Within DFT-PBEsol, Mn3Pt (Pm-3m) (spins 120° order) is found to have a net magnetic moment μ of 0.0 μB per atom.
Within hybrid DFT (HSE06), Pt2PdMn3 (P3m1) (ferromagnetic (11-20) planes stacked antiferromagnetically) is found to have a net magnetic moment μ of 0.0 μB per atom.
Within DFT (r2SCAN), CaV3O8 (P21/m) is found to have a net magnetic moment μ of 0.1 μB per atom.
Within DFT-PBEsol, Ag2CrSe2F (Pmmn) (ferromagnetically ordered) is found to have a net magnetic moment μ of 0.5 μB per atom.
GdKSe2 (R-3m) was studied in DFT-PBEsol, where its net magnetic moment μ equals 1.8 μB per atom.
Ca4RuO6 (R-3c) was studied in DFT-PBEsol, where its net magnetic moment μ equals 0.2 μB per atom.
Within hybrid DFT (HSE06), Ti2CrCN2 (Fmm2) (at a pressure of 4 GPa) is found to have a net magnetic moment μ of 0.0 μB per atom.
MnGeSb2O8 (Cmmm) was studied in DFT-PBEsol (remark: not the ground state), where its net magnetic moment μ equals 0.4 μB per atom.
MnFe5CoGe (P2/m) (+3% biaxial strain in the (100) plane) was studied in DFT (r2SCAN), where its net magnetic moment μ equals 2.3 μB per atom.
Ti2OF5 (Imm2) was studied in LAK, where its net magnetic moment μ equals 0.1 μB per atom.
CoNi5 (Cmmm) (on the lattice of CoPd5) was studied in DFT (r2SCAN), where its net magnetic moment μ equals 1.0 μB per atom.
Within DFT (r2SCAN), FeSc2Si2 (P4/mbm) (on the lattice of FeTi2Si2) is found to have a net magnetic moment μ of 0.2 μB per atom.
MnCo2B4 (Immm) (ferromagnetic alignment) was studied in DFT-PBEsol, where its net magnetic moment μ equals 0.2 μB per atom.
Mn5Fe2Ni7 (P4/mmm) was studied in hybrid DFT (HSE06), where its net magnetic moment μ equals 2.4 μB per atom.
TiTa2MoO6 (R3) was studied in DFT-PBEsol, where its net magnetic moment μ equals 0.2 μB per atom.
Within MS2, VI3 (C2/m) is found to have a net magnetic moment μ of 0.5 μB per atom. In the lab, VI3 (R-3) shows a saturation moment per atom of 0.3 μB (magnetization).
MoFe2Pt3 (P4/mmm) (-0.8% biaxial strain in the (001) plane) was studied in DFT-PBEsol, where its net magnetic moment μ equals 1.1 μB per atom.
Within DFT (LDA), Rh (Im-3m) (remark: doubtful) is found to have a net magnetic moment μ of 0.3 μB per atom.
VAu6Cu (P4/mmm) was studied in rMS-RPBEl, where its net magnetic moment μ equals 0.0 μB per atom.
CoMnO2F2 (Cmmm) was studied in DFT (r2SCAN) (remark: not the ground state), where its net magnetic moment μ equals 1.1 μB per atom.
Within BEEF-vdW, NbMnSe5 (P2_1/m) (remark: not the ground state) is found to have a net magnetic moment μ of 0.5 μB per atom.
PtPd3Ni4 (I4/mmm) (-3% biaxial strain parallel to (001)) was studied in DFT (r2SCAN), where its net magnetic moment μ equals 0.6 μB per atom.
Ti3Co5Al4 (Pmm2) (+4.5% biaxial strain in the (010) plane) was studied in TASK (remark: doubtful), where its net magnetic moment μ equals 0.1 μB per atom.
Within LDA (VWN), Fe3Co4Ge (P4/mmm) is found to have a net magnetic moment μ of 1.7 μB per atom.